Calculated properties

Crystal; Space group; System; observed; Theory; Remark; Result
Pt3Ni2Ag; P4/mmm; -; -; vdW-DF-C09; -; calculated band gap 0.00 eV
Al3GaC2O2; Fmm2; -; -; HISS; -; volume 11.2 Å³/atom
CdZnS2; P-4m2; at 1 GPa; -; DFT (PBEsol); -; volume 21.5 Å³/atom
ordered AlAs0.875Sb0.125; P-4m2; -; -; DFT (PBEsol); -; "shear modulus (Hill average) 37.94 GPa; Young's modulus (Hill average) 96.26 GPa; elastic constant C11 127.6 GPa; elastic constant C12 28.62 GPa; elastic constant C13 52.13 GPa"
potassium auride oxide (K3AuO); Pm-3m; -; -; DFT (r2SCAN); -; calculated smallest direct gap 0.772 eV
ZnCdGa4O8; C2/m; +3.6% shear strain between [001] and [010]; -; DFT (PBEsol); doubtful; "mean electronic relative permittivity 4.713; long-wavelength refractive index (mean over directions) 2.171"
Ba4AlGaTe8; Pm; -; -; rev-vdW-DF2; -; formation energy -1.21 eV/atom
Hf2Mo3Pt; R-3m; -; -; DFT (PBEsol); -; volume 17.3 Å³/atom
TiV3Ru4; Im-3m; -; -; DFT (r2SCAN); -; volume 13.7 Å³/atom
B3PAsSb; Cm; +0.8% uniaxial strain parallel to [100]; -; DD-RSH-CAM; -; calculated band gap 1.22 eV
NaAuSe2; C2/m; -; NaAuSe2 (P21/c): highest zone-centre phonon 236 cm⁻¹ (powder, far-IR absorption); DFT (PBEsol); without LO-TO splitting; highest zone-center phonon 219 cm-1
ZnPdCuSn; I-4m2; -; -; rev-vdW-DF2; -; formation energy -0.11 eV/atom
ZnZrF6; R-3; -; -; DFT (PBEsol); -; lowest optical phonon at the zone centre (negative if imaginary) 15.56 cm⁻¹
magnesium metasilicate post-perovskite; Cmcm; -; MgSiO3 (Pbca): volume 10.41 Å³/atom (diffraction); PET-MAD-S 1.6 (machine-learned potential); -; volume 8.1 Å³/atom
MoAl2; Cmmm; -; -; DFT (r2SCAN); -; "density 5.524 g/cm³; mean distance to the nearest neighbour 2.612 Å; lattice constant a 4.099 Å; lattice constant b 12.04 Å; lattice constant c 3.651 Å; mean distance from the Mo site to its 12 nearest neighbours 2.799 Å"
In2Ga5P6Sb; R3m; -; -; DFT (r2SCAN); without LO-TO splitting; highest zone-center phonon 379 cm-1
zinc hexafluorostannate (ZnSnF6); R-3; (0001) in-plane biaxial strain of -3%; -; hybrid DFT (HSE06); -; calculated band gap 6.39 eV
Ca3MgCu2; P4/mmm; (100) in-plane biaxial strain of +1%; -; r2SCAN+D3(BJ); -; "density of states within about 0.2 eV of the Fermi level 0.783 states/eV per atom; energy relative to the unstrained cell 1.010 meV/atom; mean in-plane stress, positive in tension 0.622 GPa"
Zr2InZn; P4/mmm; -; -; DFT (r2SCAN); -; "density 7.493 g/cm³; mean distance to the nearest neighbour 2.948 Å; lattice constant a 3.081 Å; lattice constant c 8.468 Å; mean distance from the Zn site to its 12 nearest neighbours 2.962 Å"
MgTiNiCu; F-43m; -; -; HLE17; -; "density of states within about 0.2 eV of the Fermi level 1.035 states/eV per atom; mean Fermi velocity 2.655 10⁵ m/s"
hexagonal chromium disilicide; -; -3.6% uniaxial strain parallel to [0001]; unstrained CrSi2 (P6222): smallest direct gap 0.67 eV (optical absorption); PBE0-1/3; -; calculated smallest direct gap 2.889 eV
NbBSe; R-3m; +0.75% uniaxial strain parallel to [1-100]; -; r2SCAN+D3(BJ); -; "lattice constant c 29.62 Å; density 6.726 g/cm³; mean distance to the nearest neighbour 2.295 Å; shortest distance from Nb to its first shell of neighbours 2.428 Å; longest distance from Nb to its first shell of neighbours 2.589 Å; mean transverse strain -0.140 %"
Cs2PdBr3Cl; Amm2; -; -; DFT (r2SCAN); without LO-TO splitting; highest zone-center phonon 289 cm-1
ZrZnSn2; P4/mmm; under 1.5 GPa pressure; -; LDA (VWN); -; calculated band gap 0.00 eV
BeAuVO4; I-4; -; -; LDA+U; -; electron effective mass 1.14 m_e
TiAu3; I4/mmm; -; -; DFT (r2SCAN); -; formation energy -0.31 eV/atom
AgLaPt; P4/nmm; -; -; MS-PBEl; -; calculated band gap 0.00 eV
K4InBr5; I4/m; -; -; WC; doubtful: it includes the strain energy of another functional's geometry; formation energy -1.61 eV/atom
WC-type HfS; P-6m2; -; -; DFT (PBEsol); -; volume 16.6 Å³/atom
WMo6; R-3m; -; -; hybrid DFT (HSE06); -; formation energy 0.00 eV/atom
Mg3HgS4; P-43m; -; -; GAM; -; formation energy -0.79 eV/atom
Na2YBiTe3Se; Pm; -2% biaxial strain in the (010) plane; -; HISS; -; calculated band gap 2.26 eV